CaLa2O6Zr (space group #148) by r2SCAN meta-GGA -> lowest zone-center optical phonon frequency (negative if imaginary) 65.64 1/cm
Nb2InC (space group R3m) by HSE06 hybrid DFT -> atomic volume 15.5 Å^3/atom
ordered Mg0.75Hg0.25Te (space group #215), +3% [001] uniaxial strain, lateral dimensions fixed by AM05 (remark: without LO-TO splitting) -> highest phonon wavenumber at q = 0 (without LO–TO splitting) 268 1/cm
CoGaMn2 (space group #216), +2.4% biaxial strain parallel to (111) by MS-PBEl -> atomic volume 13.2 Å^3/atom
AsBGaSb (space group #9) by r2SCAN meta-GGA -> formation energy from the elements -0.01 eV/atom
AlB4N5 (space group #44), at 6 GPa by HSE06 hybrid DFT -> computed band gap 4.68 eV
Rb2LiAgThO4 (space group Cm) by r2SCAN+D3(BJ) (remark: doubtful) -> directionally averaged hole effective mass (harmonic mean) 3.014 mₑ
CdPbSb2 (space group #122) by DFT (PBEsol) -> lowest zone-center optical phonon frequency (negative if imaginary) 26.61 1/cm
Ag2ZnGeS4 (space group I-42m) by rev-vdW-DF2 -> formation energy from the elements -0.44 eV/atom [observed: Ag2ZnGeS4 (phase not stated): formation enthalpy -448.9 kJ/mol (298.15 K, from equilibrium with GeS, Ge and ZnS, extrapolated from about 500 K, EMF of galvanic cells)]
Li2Cu2TiS4 (space group I-42m) by HISS -> single-crystal elastic constant C13 26.43 GPa, single-crystal elastic constant C33 52.22 GPa, single-crystal elastic constant C44 14.73 GPa, Voigt-Reuss-Hill Poisson ratio ν_VRH 0.286, polycrystalline longitudinal elastic wave velocity vl 4.774 km s⁻¹, isotropic aggregate VS 2.613 km s⁻¹
GeKMgO4Rb (space group #82) by DFT (PBEsol) -> bulk modulus 57 GPa
Hf2Si4TiW (space group #25) by HSE06 hybrid DFT -> atomic volume 16.3 Å^3/atom
Mo2P4TaTi (space group #38) by r2SCAN meta-GGA -> D_calc 7.560 g cm⁻³, mean nearest-neighbour distance 2.469 Å, unit-cell parameter a 3.255 Å, lattice constant b 6.479 Å, lattice parameter c 11.34 Å, Ti-site bond length averaged over the 6 nearest neighbours 2.489 Å
delafossite copper gallium oxide by DFT (PBEsol) -> bulk modulus 167 GPa [observed: bulk modulus 202 GPa (delafossite, powder)]
GeLi2PbS4 (space group #121) by G0W0+BSE -> n(589 nm) with excitonic effects 3.136
AtTe (space group #2) by BEEF-vdW (remark: doubtful: it relaxed to a cell whose proportions differ from the given one's by over 8%; without LO-TO splitting) -> highest phonon wavenumber at q = 0 (without LO–TO splitting) 162 1/cm